Within PBE, AlInGaP2As (space group Pmm2, orthorhombic) (superlattice with 2/2 periodicity) is found to have a mean interatomic distance between aluminum and its 4 nearest neighbouring atoms of 2.437 Å.
Within r²SCAN+D3(BJ), a nanosheet of BiSbSTe2 (bilayer, 0° twist, Te atop Te) is found to have a calculated smallest valence-to-conduction band gap at the same k-point of 0.763 eV.
MnFeNi (space group I4mm, tetragonal) was studied in PBE (remark: not the ground state; doubtful: the run may have ended in a false, metastable or unconverged electronic or spin state), where its net magnetic moment μ equals 1.28 μB per atom.
A nanosheet of Sb2Te3 (bilayer, 0° twist, Te atop Te) was studied in r2SCAN, where its ionization energy equals 4.81 eV.
TaSnSe4 (space group P2/m) was studied in r2SCAN, where its mean density of states in a window of roughly ±0.4 eV centred on EF equals 0.324 states/eV per atom.
Within HSE06@PBE, a nanosheet of Bi2Se2Te (bilayer, one layer rotated by 180°, Se directly above Se) is found to have an electron affinity of 4.51 eV.
A nanosheet of GaS (bilayer, one layer rotated by 180°, S directly above S) was studied in rSCAN, where its calculated smallest valence-to-conduction band gap at the same k-point equals 2.769 eV.
Within PBE, Cd4S3Se (space group Amm2) is found to have an average volume per atom of 27.0 Å^3/atom.
Ga2PAs (space group Pmn21, orthorhombic) was studied in PBE, where its calculated E_gap equals 0.78 eV. As measured, Ga2PAs (alloy, F-43m) has a band gap of 2.0 eV (300 K).
Within PBE+D3(BJ), a nanosheet of GeSSe (bilayer, parallel stacking, Se over Ge) is found to have a bilayer E_bind per unit area of 0.321 J m⁻².
Within PET-MAD-S 1.6+D3(BJ) (machine-learned potential), NaBiSe2 (space group P3m1) is found to have an elastic tensor component C11 of 39.75 GPa, an elastic tensor component C12 of 45.85 GPa, an elastic tensor component C13 of 9.33 GPa, an elastic tensor component C33 of 34.60 GPa, an elastic tensor component C44 of 6.91 GPa and a highest Gamma-point phonon wavenumber of the calculated cell of 205.4 cm⁻¹.
Within PBE+D3(BJ), 1T-SnSe2 (space group P-3m1) is found to have a ΔHf of -0.37 eV/atom. In the lab, it shows a formation enthalpy of -121.34 kJ/mol.
A nanosheet of GeBi2Te4 (two stacked monolayers, same orientation, tellurium above deeper-lying tellurium) was studied in GLLB-SC, where its calculated smallest valence-to-conduction band gap at the same k-point equals 1.094 eV.
In2AlGaO6 (space group R3) was studied in PBE, where its ΔHf equals -1.94 eV/atom.
Within r²SCAN+rVV10, a nanosheet of CrPCl (remark: doubtful) is found to have an electron affinity of 5.63 eV.
Within PET-OMat-S (machine-learned potential), Al2Ga2P2AsSb (space group P-4) (2 + 2 superlattice) is found to have an average volume per atom of 23.6 Å^3/atom.